DFT results

Q: What does r²SCAN+D3(BJ) give for α-arsenic(III) telluride?
A: The smallest first-neighbour distance of tellurium is 2.642 Å and the maximum first-shell bond length around tellurium is 3.267 Å.

Q: What does HSEsol give for RbTlSc₂Se₄ [P6̄m2, hexagonal]?
A: The computed VBM–CBM gap is 1.73 eV.

Q: What does PET-OMat-S (machine-learned potential) give for Cd2Be3Te5 [I-4m2]?
A: The c44 is 27.92 GPa, the Poisson's ratio νH in the Hill approximation is 0.289, the longitudinal sound velocity vl (polycrystalline) is 3.815 km s⁻¹, the aggregate shear-wave velocity VS is 2.079 km s⁻¹ and the θD from elastic constants is 228.4 K.

Q: What does LAK give for Ti₃Cu₄ [I4/mmm, tetragonal] (remark: doubtful: it includes the strain energy of another functional's geometry)?
A: The enthalpy of formation is -0.09 eV/atom.
Experimentally, Ti3Cu4 (I4/mmm) has a formation enthalpy of -68 kJ/mol (calorimetry).

Task: estimate the PBEsol result for TiMoTaC₃ [C2, monoclinic].
Answer: optical reflectance for 589 nm light 40.90 %, index of refraction at 589 nm 2.783, extinction coefficient κ (λ = 589 nm) 2.127, index of refraction at 193 nm 1.981 and extinction coefficient κ (λ = 193 nm) 2.468

Task: estimate the MACE-MPA-0 (machine-learned potential) result for Co₉AgSn₂ [P3̄m1, trigonal].
Answer: atomic volume 12.9 Å^3/atom

Task: estimate the HSE06 result for In₃AsSb₂ [P3̄m1, trigonal] (+1.6% [0001] uniaxial strain).
Answer: computed VBM–CBM gap 0.00 eV

Q: What does PBEsol give for MgBi₂O₆ [C2/m, monoclinic]?
A: The enthalpy of formation is -1.18 eV/atom.